GGA-PBE gives hexagonal ZnAu3 (No. 187) a mean atomic volume of 17.2 A^3/atom. When ZnAu3 (Cmce) is measured, the volume is 16.26 Å³/atom (diffraction).
PBE+D3(BJ) gives a thin (110)-oriented layer of InAs (indium(III) arsenide) (thickness ~11 Å, Sb replacing the outermost As atoms) a calculated min. direct gap of 0.446 eV.
MACE-MPA-0 (machine-learned potential) gives a (10-10)-oriented surface of rhombohedral CuAl (No. 166) (5.6 Å slab) a surface energy of 1.03 J m-2.
optB86b-vdW predicts that a thin (110)-oriented layer of Al2CoMn (~8 Å thick) has a work function Φ of 4.85 eV.
LDA gives a sheet of 3R-TaSe2 (R3m) (2 layers) a work function Φ of 5.50 eV. In experiments on TaSe2 (P63/mmc), the work function is 5.5 eV (film, 4 layers, in-situ ultraviolet photoemission).
GGA-PBEsol gives Ta2TiVC4 (C2/m) a minimum nearest-neighbour distance of 2.133 Å.
PBE+D3(BJ) gives trigonal AlIn2As3 (No. 156) (remark: doubtful: it includes the strain energy of another functional's geometry) a formation energy from the elements of -0.24 eV/atom.
HSE06@PBE gives a 2D form of 4H-tin(IV) sulfide (thickness of 4 layers) (remark: doubtful) an E_vac − E_VBM of 7.16 eV. Experimentally, SnS2 (P-3m1) has an ionisation energy of 6.44 eV (single crystal, 300 K, slight surface contamination, possible band bending, XPS).